Crystal & Symmetry & System & Functional & Remark & Result & experiment \\
\hline
Mg$_{4}$CuZn & I422 & - & PET-OMat-S (machine-learned potential) & - & polycrystalline shear modulus in the Voigt-Reuss-Hill approximation 19.19 GPa; modulus of elasticity (Hill average) 50.96 GPa; elastic stiffness c11 63.89 GPa; elastic stiffness c12 54.24 GPa; elastic stiffness c13 30.77 GPa; elastic stiffness c33 84.33 GPa & - \\
rhombohedral graphite (carbon) & - & - & GFN1-xTB (tight binding) & - & volume 8 Å³ per atom & volume = 8.74 Å³/atom (diffraction) \\
Rh$_{3}$Ru & Pm$\bar{3}$m & - & HISS & without LO-TO splitting & highest phonon wavenumber at q = 0 (without LO–TO splitting) 239 cm-1 & - \\
Mg$_{3}$La$_{3}$AlGa$_{2}$Si$_{3}$ & C2 & - & HSEsol & - & calculated energy band gap 0.0 eV & - \\
Ti$_{3}$WC$_{3}$N & R3m & - & GFN1-xTB (tight binding) & - & volume 9 Å³ per atom & - \\
Mo4GeSi7 & Pmm2 & - & SCAN & - & mean density of states in a window of roughly ±0.4 eV centred on E$_{F}$ 0.097 states/eV per atom & - \\
gallium ferrite & P6$_{3}$/mmc & - & PBEsol+DMFT & not the ground state & largest long-lived d-shell local moment in the paramagnetic state 4.767 μ_B; highest instantaneous on-site magnetic moment of the d electrons 4.788 μ_B & - \\
Mg4Rh4PbSi3 & I4mm & - & OFR2 & doubtful: it includes the strain energy of another functional's geometry & formation energy per atom -0.5 eV per atom & - \\
RaAu$_{2}$Cl$_{6}$ & Immm & - & HSE06 & - & mean density of states in a window of roughly ±0.2 eV centred on E$_{F}$ 0.099 states/eV per atom & - \\
Mg$_{2}$YPt$_{2}$ & I4/mmm & - & PBEsol & - & formation energy per atom -0.8 eV per atom & - \\
InAl$_{3}$AsSb$_{3}$ & Pm & - & HSE06 & - & direction-averaged hole mass m$_{h}$ (harmonic mean) 0.170 m0 & - \\
Ca$_{3}$Fe$_{2}$PbO$_{9}$ & P$\bar{3}$m1 & - & r2SCAN & - & lowest ω$_{opt}$(Γ) (< 0 if imaginary) -185.6 cm-1 & - \\
Sr$_{2}$IrRuFe$_{2}$Si$_{4}$ & C222 & - & PET-OMat-S (machine-learned potential) & without LO-TO splitting & highest phonon wavenumber at q = 0 (without LO–TO splitting) 430 cm-1 & - \\
Ga3AlB3N7 & R3m & - & r2SCAN & - & volume 9 Å³ per atom & - \\
Ca$_{2}$La$_{4}$CoNi$_{3}$ & Cm & (001) in-plane biaxial strain of +2%, no out-of-plane cell relaxation & r2SCAN & - & mean density of states in a window of roughly ±0.2 eV centred on E$_{F}$ 0.853 states/eV per atom; strain energy 6.614 meV atom⁻¹; average in-plane stress (tensile positive) 1.868 GPa & - \\
CaZrCo$_{2}$ & P4/mmm & - & PET-OMat-S (machine-learned potential) & - & formation energy per atom -0.1 eV per atom & - \\